vdW-DF3-opt2 gives TiN a calculated band-gap energy of 0.00 eV. In experiments on it, the band gap is 0 eV (rock-salt (B1), a metal, no gap). HSEsol gives FeF$_{2}$ in P4$_{2}$/mnm a calculated band-gap energy of 3.43 eV. r2SCAN predicts that Os$_{3}$Co$_{5}$ in Cmmm has a calculated band-gap energy of 0.00 eV. HSE06 gives Al$_{2}$Zn$_{3}$O$_{6}$ in R3m a calculated band-gap energy of 3.50 eV. HSE06 gives Co$_{2}$CaO$_{4}$ in Pnma a calculated band-gap energy of 3.55 eV. an optimally tuned hybrid with spin-orbit coupling predicts that α-V$_{2}$Sr$_{2}$O$_{7}$ has a calculated band-gap energy of 5.96 eV. In the lab, it shows a band gap of 2.97 eV (powder, UV-visible absorption edge). DD-r²SCANH with spin-orbit coupling predicts that LaYO$_{4}$ in Cm has a calculated band-gap energy of 6.55 eV. DD-r²SCANH with spin-orbit coupling gives ScCuS$_{2}$ in P3m1 a calculated band-gap energy of 1.81 eV. In experiments on it, the band gap is 2.05 eV (powder, diffuse reflection spectroscopy). HSE06 gives La$_{5}$KTe$_{8}$ in I$\bar{4}$ a calculated band-gap energy of 1.84 eV. r2SCAN gives CuCd3 in P42/mnm a calculated band-gap energy of 0.00 eV. HSE06 gives Ta$_{3}$LaSr$_{2}$O$_{11}$ in Immm a calculated band-gap energy of 4.62 eV. r2SCAN predicts that cubic pyrochlore Ta$_{2}$Ca$_{2}$O$_{7}$ has a calculated band-gap energy of 2.77 eV. DD-r²SCANH with spin-orbit coupling predicts that ordered Mg$_{0.5}$Hg$_{0.5}$Te in I$\bar{4}$2d has a calculated band-gap energy of 1.64 eV. HSE06 predicts that W$_{3}$ZrCs$_{2}$O$_{12}$ in C2 has a calculated band-gap energy of 4.38 eV. In the lab, CsZr0.5W1.5O6 (alloy, Fd-3m) shows a band gap of 3.5 eV (diffuse reflectance). HSE06 gives Ca6HfO8 in Fm-3m a calculated band-gap energy of 5.85 eV. HSE06+D3 gives Bi6TeO12 in R-3 a calculated band-gap energy of 3.68 eV.